Simulation summary

GdCuMnGe2 (gadolinium copper manganese germanide) (No. 119), -2.4% isotropic strain within the (100) plane by PBEsol+U => total magnetic moment per atom 2.0 μB/atom
Mn3HgS2Se2 (No. 160) by optB86b-vdW (remark: not the ground state) => total magnetic moment per atom 1.9 μB/atom
Ba2IrZnO6 (barium iridium zinc oxide) (No. 225), pressurized to 6 GPa by MS-B86bl (remark: not the ground state) => total magnetic moment per atom 0.3 μB/atom
Sc3VO4Br4 (No. 42), pressurized to 6 GPa by r2SCAN+D3(BJ) => total magnetic moment per atom 0.2 μB/atom
cesium sodium iron chloride double perovskite, under +1.5% shear between [001] and [110] by revTPSS => total magnetic moment per atom 0.1 μB/atom
potassium hexafluoroosmate(V) (No. 166) by HSE06 => total magnetic moment per atom 0.4 μB/atom
intermetallic Mg2NiAg (No. 225), lattice parameters set to Mg2PtAg values by WC => total magnetic moment per atom 0.0 μB/atom
intermetallic MgCeSn (No. 139) by HSE06 => total magnetic moment per atom 0.4 μB/atom
intermetallic MoCo (No. 123), lattice parameters set to MoIr values by HSE12s => total magnetic moment per atom 1.0 μB/atom
IrNiCu (P3m1) by MVS => total magnetic moment per atom 0.5 μB/atom
Ni2Co3Pd (P-6m2), -0.5% biaxial strain in the (11-20) plane by optB88-vdW => total magnetic moment per atom 1.1 μB/atom
Cu3Au-type MnNi3, -1.6% isotropic strain within the (001) plane by r2SCAN+SOC => total magnetic moment per atom 1.4 μB/atom; vs experimental value: unstrained Ni0.75Mn0.25 (Pm-3m): saturation moment per atom 1.02 μB (atomically ordered)
CaNi4O8 (calcium nickel oxide) (No. 166), +1% isotropic strain within the (0001) plane by LDA => total magnetic moment per atom 0.1 μB/atom
CrSiTe3 (R-3) by r2SCAN+rVV10 => total magnetic moment per atom 0.6 μB/atom; vs experimental value: saturation moment per atom 0.6 μB (layered van der Waals honeycomb, single crystal, 2 K, isothermal magnetization)
intermetallic Fe7Ga (No. 139), biaxially strained by +3% in the (110) plane, cell otherwise fixed by r²SCAN => total magnetic moment per atom 2.3 μB/atom
L10 CoPt (No. 123), -1% [001] uniaxial strain by HSE06 => total magnetic moment per atom 1.3 μB/atom; vs experimental value: unstrained CoPt (P4/mmm): net moment 1.2 μB/atom